Calculated properties

We ran r2SCAN on In5Sn6 (No. 12) (remark: without LO-TO splitting) and found that its top zone-centre optical mode is 141 cm⁻¹.

When Hf3N(11-20) surface (No. 182) (8.3 Å film) is calculated with r2SCAN, the calculated electronic band gap is 0.0 eV.

We ran MACE-MPA-0+D3(BJ) (machine-learned potential) on TaS2H (R3m) and found that its Hill shear modulus is 31.83 GPa, its Young's modulus E in the Hill approximation is 79.45 GPa, its single-crystal elastic constant C11 is 214.9 GPa, its single-crystal elastic constant C12 is 54.48 GPa, its single-crystal elastic constant C13 is 2.07 GPa and its single-crystal elastic constant C33 is 52.37 GPa.

When a neutral vacancy on the lanthanum sublattice in CsLaCdTe3 (No. 63) (36-atom cell, from the pure elements) is calculated with N12, the formation energy is 6.2 eV.

When Zr6CoSe2 (No. 157) is calculated with PBEsol+DMFT, the largest long-lived d-shell local moment in the paramagnetic state is 0.119 μB and the instantaneous d-shell moment (maximum over sites) is 1.454 μB.

When a substitutional scandium impurity at the silver site in AgNCO (No. 63) (12.5% Sc) is calculated with PBEsol, the calculated widest DOS gap near the Fermi level EF is 0.920 eV and the calculated HOMO-LUMO gap is 0.667 eV. Experimentally, undoped AgNCO (Cmcm) has an optical gap of 4.0 eV (optical).

We ran r2SCAN+D3(BJ) on a substitutional tellurium impurity at the sulfur site (site 1 of 6) in BiAs3S6 (No. 11) (1 in 24) and found that its unit-cell parameter a is 11.39 angstrom, its b is 3.717 angstrom, its c-axis lattice parameter is 11.62 angstrom, its mean dopant-site bond length (CN = 3) is 2.763 angstrom and its atomic volume change ΔΩ/Ω0 is 2.504 %.

When Cd substituting for Sn in ZrIrSn (P-62c) (1 in 12) is calculated with r2SCAN-L, the density of states N(E) averaged over approximately EF ± 0.4 eV is 0.410 states/eV per atom.

We ran r2SCAN on ordered Hf2.5Ti0.5Rh2 (No. 123) and found that its ΔEf is -0.7 eV/atom.

When a neutral H interstitial in Ge3Si2 (I41/amd) (30-atom cell, Si-rich) is calculated with PBEsol, the formation energy is 1.4 eV.

When the (10-10) surface of MgSc2N (P63/mmc) (11.1 Å film) is calculated with HSE06, the calculated electronic band gap is 0.0 eV.

When RaCd2P2(11-20) surface (No. 164) (8.8 Å film) is calculated with r2SCAN+SOC (remark: doubtful: it includes the strain energy of another functional's geometry), the γ_surf is 0.6 J/m2.

We ran PET-OMat-S (machine-learned potential) on a neutral Pt vacancy (site 1 of 5) in Sc3HfPt12 (P4/mmm) (32-atom cell, from the pure elements) and found that its formation energy is 2.1 eV.

When Ti3Mo3Al2(10-10) surface (No. 155) (10.2 Å film) is calculated with TM, the density of states N(E) averaged over approximately EF ± 0.2 eV is 1.043 states/eV per atom.

When LaCN2F(100) surface (No. 63) (7.7 Å film) is calculated with optPBE-vdW, the VBM depth below vacuum is 5.3 eV.

We ran MS-PBEl on La2Fe3(10-10) surface (No. 164) (10.5 Å film) (remark: doubtful: it includes the strain energy of another functional's geometry) and found that its γ_surf is 1.3 J/m2.

We ran r2SCAN+rVV10 on VW2Si6(010) surface (No. 71) (11.7 Å film) and found that its density of states N(E) averaged over approximately EF ± 0.2 eV is 0.571 states/eV per atom.

When ordered Si0.5Ge0.5(010) surface (No. 8) (7.9 Å film, hydrogen-capped) is calculated with r2SCAN, the calculated smallest direct gap is 1.382 eV.

When a substitutional bromine impurity at the tellurium site (site 2 of 2) in Pd13Te3 (No. 227) (1 in 6) is calculated with r2SCAN+SOC (remark: doubtful: it includes the strain energy of another functional's geometry), the ΔE_sub is 1.6 eV.

When a (11-20)-oriented slab of Co3Cu (about 7 Å thick ({110} on the underlying cubic axes), with Pt for the outermost Cu) is calculated with BEEF-vdW, the density of states N(E) averaged over approximately EF ± 0.2 eV is 1.017 states/eV per atom, the spin polarisation near the Fermi level is -74.56 % and the highest spin moment of any atom is 1.855 μB.

When CaMg5Pt6(010) surface (No. 65) (6.4 Å film) is calculated with PBEsol, the electron work function is 4.2 eV.

When Nb2VSe4(010) surface (No. 12) (6.9 Å film) is calculated with r2SCAN (remark: not the ground state), the electron work function is 4.7 eV.

We ran PBEsol on a substitutional silver impurity at the palladium site (12-fold site) in MnPd5Ga (No. 123) (1 in 20) and found that its density of states N(E) averaged over approximately EF ± 0.4 eV is 0.643 states/eV per atom, its spin polarisation near the Fermi level is 8.74 %, its total spin moment per cell is 16.03 μB and its highest spin moment of any atom is 3.864 μB.

We ran PBEsol on Ge3C2 (No. 44) (remark: doubtful: it relaxed to a cell whose proportions differ from the given one's by over 8%) and found that its density of states N(E) averaged over approximately EF ± 0.4 eV is 0.099 states/eV per atom.

When MnFeCo6Ga4 (No. 139) is calculated with PET-OMat-S (machine-learned potential), the ΔEf is -0.2 eV/atom.

We ran PET-OMat-S (machine-learned potential) on Ti2InN(11-20) surface (No. 166) (4.6 Å film) and found that its γ_surf is 1.7 J/m2.

We ran LAK on chalcopyrite AgAlSe2 and found that its calculated widest DOS gap near the Fermi level EF is 2.199 eV and its calculated HOMO-LUMO gap is 2.199 eV. Experimentally, it has a band gap of 2.7 eV (powder, diffuse reflectance).

We ran HLE17 on a (10-10)-oriented slab of CsMo3Te3 (about 9 Å thick, with Rb for the outermost Cs) and found that its calculated electronic band gap is 0.0 eV.

When the (001) surface of rock-salt CrN (Fm-3m) (18.2 Å film) is calculated with r2SCAN (remark: not the ground state), the avg. NN distance rNN is 2.064 angstrom, the slab thickness between the outermost nuclei is 16.75 angstrom and the minimum distance between any two atoms is 2.007 angstrom.

We ran HSE06 on neutral hydrogen at an interstitial site in LaIrCoO6 (No. 149) (27-atom cell) and found that its density of states N(E) averaged over approximately EF ± 0.4 eV is 0.018 states/eV per atom, its total spin moment per cell is 8 μB and its highest spin moment of any atom is 1.329 μB.

We ran MACE-MPA-0 (machine-learned potential) on Ca2MnBiO6 (No. 12) (remark: not the ground state; without LO-TO splitting) and found that its top zone-centre optical mode is 652 cm⁻¹.

We ran HSE12 on a neutral Au vacancy (next to 8 Au and 4 Cu) in Au4Cu (I4/mmm) (25-atom cell) and found that its density of states N(E) averaged over approximately EF ± 0.4 eV is 0.210 states/eV per atom.